First-principles data

[GGA-PBEsol] orthorhombic RuCuO3 (Pmmm): volume = 11.0 Å³/atom
[LDA] trigonal Sc3Zn2Al (P-3m1): volume = 17.5 Å³/atom
[r²SCAN] SiS2 (Pnnm): volume = 17.2 Å³/atom [lab value: SiS2 (I-42d): volume = 21.34 Å³/atom (diffraction)]
[GGA-PBEsol] tetragonal InSc2N3 (I-4m2): volume = 14.6 Å³/atom
[MACE-MPA-0 (machine-learned potential)] β-BaHfP2O8: volume = 15.7 Å³/atom
[rev-vdW-DF2] cubic HfAuAl (F-43m): volume = 20.3 Å³/atom
[PET-OMAD-S (machine-learned potential)] trigonal TaTi2N3 (P31m): volume = 12.2 Å³/atom
[GGA-PBEsol] tetragonal Ag2ZnBr4 (I-4): volume = 28.1 Å³/atom
[r²SCAN] trigonal Fr2HfF6 (P-3m1): volume = 20.7 Å³/atom
[GGA-PBEsol] monoclinic CaP2 (P21/m): volume = 19.5 Å³/atom
[OFR2] tetragonal Ca2AgAl7 (P-4m2): volume = 20.4 Å³/atom
[AM05] rhombohedral InAlN2 (R3m): volume = 12.9 Å³/atom